MgSbO2Cl [P21/c], no spin by r2SCAN meta-GGA => ΔE_f -1.96 eV per atom
Ca4LaAs3 [I4/mcm, No. 140] by DFT (PBE) => V/N 27.9 Å³ per atom
beryllium diboride [P63mc, No. 186] by r2SCAN meta-GGA => ΔE_f -0.05 eV per atom; vs experiment: BeB2 (phase not stated): formation enthalpy = -15.5 kcal/mol (298 K)
IrSi3 [P63mc] by r2SCAN meta-GGA => net magnetic moment μ 0.00 Bohr magnetons per atom
AcTh2PS4 [P212121, No. 19] by r²SCAN+rVV10 => volumetric mass density 7.25 g cm⁻³, E_hull (compound itself excluded from the hull) 40 meV per atom, cohesive energy E_c 6.29 eV per atom
rhenium tetraboride [P63/mmc, No. 194] by r2SCAN meta-GGA => modulus of rigidity 240.8 GPa, modulus of elasticity 579 GPa
Pb2EuSbO6 [R-3, No. 148] by the Hubbard-I limit (on PBEsol, with multiplets scaled to measurement) => Δ_CT (occupied bands → 4f states) 2.8 eV, lanthanide valence in the Hubbard-I approximation 3
Li2MgTa2O7 [Cm, No. 8] by r2SCAN meta-GGA => modulus of rigidity 69 GPa, modulus of elasticity 175 GPa
rhodochrosite (manganese carbonate) by spin-polarised G0W0@HSE06 => energy of the lowest unoccupied d state relative to the CBM (G0W0 on HSE06) 0.65 eV
La2CuTiO6 [P21/m, No. 11] by r2SCAN meta-GGA => volumetric mass density 6.48 g cm⁻³, E_hull (compound itself excluded from the hull) 17 meV per atom, cohesive energy E_c 6.43 eV per atom
TlYbI3 [R-3, No. 148] by r2SCAN meta-GGA => net magnetic moment μ 0.00 Bohr magnetons per atom
CdPtF4 [I4/mcm, No. 140] by r2SCAN meta-GGA => theoretical bandgap 1.81 eV